Calculated properties

* orthorhombic Mn<sub>2</sub>ZnS<sub>3</sub> in Immm: PBEsol (remark: not the ground state) min. optical phonon freq. at Γ (imag. as negative) 84.95 cm-1
* Zr<sub>3</sub>Al, (0001)-oriented film, thickness ≈ 10 Å: PBEsol work function φ 4.1 eV
* orthorhombic RbAsO<sub>2</sub> in Pbcm: PBEsol atomic volume 20 A^3/atom [expt.: volume 19.13 Å³/atom (diffraction)]
* monoclinic Li<sub>2</sub>ScBiS<sub>4</sub> in C2/m: PET-OMat-S+D3(BJ) (machine-learned potential) formation enthalpy -1.4 eV atom⁻¹
* rhombohedral In<sub>2</sub>CTe in R3m: PBEsol (remark: doubtful) electronic DOS in a window of about ±0.2 eV centered on the Fermi energy 0.017 states/eV per atom
* trigonal AgAl in P-3m1, (10-10) surface, slab thickness = 5.1 Å: PBE surface energy σ 0.6 J m-2
* tetragonal TiWAl<sub>6</sub> in P4/mmm, Nb<sub>Ti</sub> defect, 1 out of 4: PBEsol (remark: doubtful: it includes the strain energy of another functional's geometry) substitutional energy 0.0 eV
* monoclinic H<sub>4</sub>MnO<sub>2</sub>BrCl in Cm: revTPSS (remark: not the ground state) largest atomic spin magnetic moment 4.458 μB
* monoclinic RuCoNi in P2<sub>1</sub>/m, (100) surface, slab thickness = 8.7 Å: PET-OMat-S (machine-learned potential) surface energy σ 2.6 J m-2
* Sn2S3Te in P3m1, neutral Sn vacancy (next to 3 S and 3 Te), 24-atom cell, from the pure elements: r2SCAN+rVV10 (remark: doubtful: it includes the strain energy of another functional's geometry) formation energy E<sub>f</sub> 1.2 eV
* TiAu2 in I4/mmm, (100) surface, 8.5 Å film: PBEsol surface energy σ 2.0 J m-2
* hexagonal Ca<sub>3</sub>Ag<sub>3</sub>P<sub>2</sub>As in P-62m, (10-10) surface, slab thickness = 18.1 Å: PBEsol+D3(BJ) (remark: doubtful: so small a gap may close between the k-points) calculated energy band gap 0.0 eV
* TaW7N8 in Pm, neutral W vacancy (site 1 of 7), 32-atom cell: r2SCAN electronic DOS in a window of about ±0.4 eV centered on the Fermi energy 0.361 states/eV per atom
* trigonal TaSiC<sub>2</sub> in P3m1, Al<sub>Si</sub> defect (site 3 of 3), 1 out of 9: AM05 electronic DOS in a window of about ±0.4 eV centered on the Fermi energy 0.302 states/eV per atom
* hexagonal ordered Ta<sub>0.5</sub>Nb<sub>0.5</sub>C in P-6m2, (11-20) surface, slab thickness = 9.0 Å: r2SCAN work function φ 3.9 eV
* wurtzite GaP: PET-OMAD-S (machine-learned potential) formation enthalpy -0.4 eV atom⁻¹ [expt.: GaP (F-43m): formation enthalpy -101 kJ/mol]